SevenNet-l3i5 (machine-learned potential) predicts that LaYZn2Ga2 [P-3m1] has an enthalpy of formation of -0.58 eV atom⁻¹. LDA gives FeCoGa [P63/mmc] (remark: doubtful: it includes the strain energy of another functional's geometry) an enthalpy of formation of -0.15 eV atom⁻¹. PBEsol gives Zn2SnMg2Se5 [I4mm] an enthalpy of formation of -0.71 eV atom⁻¹. PBEsol gives CaLaGdCu6 [P6_3/mmc] an enthalpy of formation of -0.14 eV atom⁻¹. HSE06 gives AgMn2SbTe4 [I-42m] (remark: not the ground state) an enthalpy of formation of -0.34 eV atom⁻¹. MACE-MPA-0 (machine-learned potential) gives YSc2InN4 [P2/m] an enthalpy of formation of -1.33 eV atom⁻¹. HSE06 gives BaGe2Te3 [P-3m1] an enthalpy of formation of -0.59 eV atom⁻¹. revTPSS predicts that KLaSn2O6 [P4/mmm] has an enthalpy of formation of -2.18 eV atom⁻¹. LDA predicts that C18H12CuS12 [P-1] (remark: doubtful: it includes the strain energy of another functional's geometry) has an enthalpy of formation of 0.09 eV atom⁻¹. PET-OMAD-S (machine-learned potential) predicts that TiMo [C2/m] has an enthalpy of formation of -0.14 eV atom⁻¹. LDA predicts that NbTaSi3C5 [P3m1] (remark: doubtful: it includes the strain energy of another functional's geometry) has an enthalpy of formation of -0.02 eV atom⁻¹. PBEsol gives AgAuNiSb [P3m1] an enthalpy of formation of 0.20 eV atom⁻¹. SevenNet-l3i5 (machine-learned potential) gives Ir3PtNi2 [P3m1] an enthalpy of formation of 0.05 eV atom⁻¹. WC predicts that titanium disilicide [P6_422] (remark: doubtful: it includes the strain energy of another functional's geometry) has an enthalpy of formation of -0.62 eV atom⁻¹. Experiment gives TiSi2 (Fddd) a formation enthalpy of -42.9 kcal/mol, or -0.62 eV/atom (298 K). r²SCAN gives Zr2FeRh [Cmmm] an enthalpy of formation of -0.48 eV atom⁻¹. LDA predicts that CrCo2PdN [P4/mmm] (remark: doubtful) has an enthalpy of formation of -0.20 eV atom⁻¹. PET-MAD-S 1.6 (machine-learned potential) gives Hf4GaGeB2 [P-6m2] an enthalpy of formation of -0.57 eV atom⁻¹. optB88-vdW predicts that MgPbBi2 [P4/mmm] has an enthalpy of formation of -0.02 eV atom⁻¹. MS-PBEl predicts that Hf3SiO8 [I-42m] has an enthalpy of formation of -3.26 eV atom⁻¹. r2SCAN+rVV10 gives stannic selenide [R-3m] an enthalpy of formation of -0.43 eV atom⁻¹. Experimentally, SnSe2 (P-3m1) has a formation enthalpy of -0.43 eV/atom (298 K, thermochemical tables). PBEsol gives Sn4ZnTe5 [R-3m] an enthalpy of formation of -0.25 eV atom⁻¹. RPA@r2SCAN predicts that SnRhF6 [R-3] has an enthalpy of formation of -1.98 eV atom⁻¹. r²SCAN predicts that Sr4Pb3O10 [I4/mmm] has an enthalpy of formation of -2.00 eV atom⁻¹. PBEsol predicts that Fe2Mn [P-3m1] has an enthalpy of formation of 0.06 eV atom⁻¹.